Calculated properties

Al2SiO5 (space group C2/c) was studied in PBE0@PBE, where its calculated direct band gap equals 8.672 eV. Measurements on Al2SiO5 (Pnma) find a band gap of 9.1 eV (single crystal, XPS valence edge plus core-level electron energy loss onset).
MoSTe (space group P6_3mc) was studied in DFT (PBEsol), where its calculated Eg equals 0.33 eV.
TiO2 (space group Pnma) was studied in MACE-MPA-0 (machine-learned potential) (remark: doubtful), where its atomic volume equals 17.3 Å³/atom. Experimentally, TiO2 (P42/mnm) has a volume of 10.41 Å³/atom (diffraction).
Within SevenNet-0 (machine-learned potential), L10 NiFe is found to have an atomic volume of 11.3 Å³/atom. Measurements on it find a volume of 11.49 Å³/atom (diffraction).
Nb2Ta3 (space group I4/mmm) was studied in DFT (PBEsol), where its E_f equals 0.00 eV per atom.
Within PW91, Cd3Y2Al3 (space group P-6m2) (on the lattice of Cd3Y2In3) is found to have a mean density of states in a window of roughly ±0.2 eV centred on EF of 0.599 states/eV per atom.
Within SevenNet-l3i5 (machine-learned potential), Li2AuCl3 (space group P-3m1) is found to have a lowest zone-center optical phonon frequency (negative if imaginary) of -80.02 cm-1.
PbPdO2 (space group Imma) was studied in DFT (PBE), where its mean density of states in a window of roughly ±0.4 eV centred on EF equals 0.115 states/eV per atom.